Simulation summary

When ordered W0.875Mo0.125S2 (R3m) is calculated with HSE06+D3, the computed bandgap energy is 1.3 eV.

When CaO32Pt7S8 (P-1) is calculated with HSE, the computed bandgap energy is 3.7 eV.

We ran HSE on O24P6Ti3W (R3) and found that its computed bandgap energy is 4.0 eV.

Experimentally, AsOYZn (P4/nmm) has a band gap of 1.9 eV (optical). We ran HSE on AsOYZn (P4/nmm) and found that its computed bandgap energy is 1.8 eV.

We ran r²SCAN+rVV10 on silver dinitrate (C2/c) and found that its computed bandgap energy is 0.3 eV.

We ran DD-r²SCANH with spin-orbit coupling on Bi7O18Ta3 (P1) and found that its computed bandgap energy is 3.8 eV.

We ran HSE on CdIn2SnO6 (R3) and found that its computed bandgap energy is 2.6 eV.

When O5Pb2Te (C2/c) is calculated with HSE, the computed bandgap energy is 3.4 eV.

We ran HSE on CaPdF6 (R-3) and found that its computed bandgap energy is 4.5 eV.

We ran DD-r²SCANH with spin-orbit coupling on GePtSe (Pca2_1) and found that its computed bandgap energy is 0.8 eV.

When Al2BiP (I-42d) is calculated with HSE, the computed bandgap energy is 1.4 eV.

We ran r²SCAN on NbPd4Pt4 (I4/mmm) and found that its computed bandgap energy is 0.0 eV.

When strontium oxyorthosilicate (P4/ncc) is calculated with an optimally tuned hybrid with spin-orbit coupling, the computed bandgap energy is 6.7 eV.

We ran r²SCANh on Ag8Al8Cd15S32Sr (I-4) and found that its computed bandgap energy is 2.5 eV.

Measurements on NbON (P21/c) find a band gap of 2.1 eV (film). We ran HSE on niobium(V) oxynitride (I4_1md) and found that its computed bandgap energy is 2.1 eV.

When Br40CaHg7Tl24 (I-4m2) is calculated with HSEsol, the computed bandgap energy is 2.6 eV.

We ran r²SCAN+rVV10 on 2,5,8-triazido-s-heptazine (P6_3/m) and found that its computed bandgap energy is 2.9 eV.

We ran HSE on HLiO3PTl (C2) and found that its computed bandgap energy is 5.1 eV.

We ran rev-vdW-DF2 on AsBiSe3 (R3m) and found that its computed bandgap energy is 0.3 eV.

We ran HSE on OSb2Se2 (C2/m) and found that its computed bandgap energy is 1.4 eV.

When CsK(ClO4)2 (P21/m) is calculated with HSE, the computed bandgap energy is 7.7 eV.

When Bi2TeS2 (Pnma) is calculated with r²SCAN+rVV10, the computed bandgap energy is 1.2 eV.

We ran r²SCAN+rVV10 on Bi2Ca3Tl (Immm) and found that its computed bandgap energy is 0.0 eV.

We ran HSE on Al22Mg7O40 (Cm) and found that its computed bandgap energy is 4.8 eV.

Measurements on MgAl2S4 (Pnma) find a band gap of 4.33 eV (single crystal, 13 K, optical absorption). When magnesium thioaluminate (R-3m) is calculated with HSE06+D3, the computed bandgap energy is 2.9 eV.

We ran HSE on Freon 116 (C2/m) and found that its computed bandgap energy is 11.2 eV.

When CoNi4 (R-3m) is calculated with r²SCAN, the computed bandgap energy is 0.0 eV.

When CuIn2PS2 (Cm) is calculated with HSE, the computed bandgap energy is 1.1 eV.

When B24Ba4Ni48S (Cm) (no spin) is calculated with r²SCAN, the computed bandgap energy is 0.0 eV.

We ran r²SCAN+rVV10 on CLi2Ni2 (P4/mmm) and found that its computed bandgap energy is 0.0 eV.

In the lab, InS (Pnnm) shows a band gap of 2.07 eV (orthorhombic, 4.2 K). We ran GW (G0W0@r²SCAN) on indium(II) sulfide (Pnnm) (start: r²SCAN) and found that its computed bandgap energy is 2.7 eV.

Experiment gives AsCu3S4 (Pmn21) a band gap of 1.24 eV. We ran HSE on AsCu3S4 (P-43m) and found that its computed bandgap energy is 0.0 eV.